Computed values

r2SCAN+U gives cubic Sr2NiWO6 in Fm-3m a largest spin moment within a sphere of 1.71 μB. Experimentally, Sr2NiWO6 (tetragonal B-site ordered double perovskite, I4/m) has an ordered moment of 1.9 μB (for Ni, 1.5 K, neutron powder diffraction).

DFT-r2SCAN gives BaMgIrSi in P4/nmm a wavelength (dip in reflectance) of 430 nm and a reflectance (dip in reflectance) of 30 %.

DFT-r2SCAN gives orthorhombic Au1 Ni1 Sn1 in Pnma, no. 62 a volume of 18 Å³ per atom.

r2SCAN+rVV10 gives TaV3Te8 in R-3m a mean Bader charge (Ta) of 1.40 e, a mean Bader charge (V) of 1.13 e and a mean Bader charge (Te) of -0.60 e.

DFT-r2SCAN gives tetragonal Cu4 Ge3 Pd1 Sr2 in P$\bar{4}$m2, no. 115 a quadrupole coupling size (Pd) of 86.6 MHz and a highest NQR line (Pd) of 26.0 MHz.

DFT-r2SCAN gives orthorhombic Ag1 Au2 In2 in Pmmn, no. 59 an interband ε2 (0.5 eV) of 93, an interband ε2 (0.75 eV) of 39, an interband ε2 (1 eV) of 30, an interband ε2 (1.25 eV) of 20, an interband ε2 (1.5 eV) of 13 and an interband ε2 (2 eV) of 11.

DFT-r2SCAN gives monoclinic Ag3 Cl2 F6 Sb1 in C2/m, no. 12 an energy above hull of 11 meV/atom, a cohesive energy of 3.27 eV/atom, a density of 4.76 g/cm³ and a formation energy with spin-orbit coupling of -1.680 eV/atom.

DFT-r2SCAN predicts that monoclinic Li2 Np1 S3 in C2/m, no. 12 has a hole mass (at 2° from the normal to the ab plane) of 8.2 m_e, a hole mass (at 2° from a) of 13 m_e and a hole mass (along b) of 18 m_e.

r2SCAN+rVV10 predicts that Cs3Pr2TbTe6 in C2/m has a volume of 41 Å³ per atom.

DFT-r2SCAN gives tetragonal Ga1 Pd1 Zr2 in P4/mmm, no. 123 a formation energy of -0.6 eV per atom.

DFT-HSE06 gives monoclinic S1 Sb2 W1 in C2/m, no. 12 a computed band gap with spin-orbit coupling of 0.00 eV.

r2SCAN with spin–orbit coupling gives orthorhombic Cl1 Cs1 O2 in Cmcm, no. 63 a valence spin splitting of 0.00 meV, a valence spin splitting coefficient α of 0.00 eV Å, a conduction spin splitting of 0.00 meV and a conduction spin splitting coefficient α of 0.00 eV Å.

DFT-r2SCAN gives rhombohedral C4 N1 O3 Ti8 in R$\bar{3}$m, no. 166 an electrons per atom (filled shells, Ti 3d) of 2.6, a band centre from the Fermi level (filled shells, Ti 3d) of -3.69 eV, an electrons per atom (filled shells, C 2p) of 3.4, a band centre from the Fermi level (filled shells, C 2p) of -4.00 eV, an electrons per atom (filled shells, O 2p) of 5.0 and a band centre from the Fermi level (filled shells, O 2p) of -6.72 eV.

DFT-r2SCAN gives rhombohedral Al2 Au4 Cu1 La1 in R$\bar{3}$m, no. 166 an interband ε2 (3 eV) of 8.2 and an interband ε2 (5 eV) of 5.8.

r2SCAN+rVV10 predicts that triclinic C$_{30}$H$_{24}$O$_{4}$P$_{2}$ in P$\bar{1}$, no. 2 has an electron mass (normal to the ab plane) of 8.8 m_e, an electron mass (at 18° from a) of 14 m_e and an electron mass (at 18° from the normal to the ac plane) of 49 m_e.

DFT-r2SCAN gives tetragonal Fe1 Ni1 P2 Sc1 in I$\bar{4}$m2, no. 119 a mean Bader basin volume (Sc) of 10.6 Å³, a mean Bader basin volume (Fe) of 11.1 Å³, a mean Bader basin volume (Ni) of 11.2 Å³ and a mean Bader basin volume (P) of 16.0 Å³.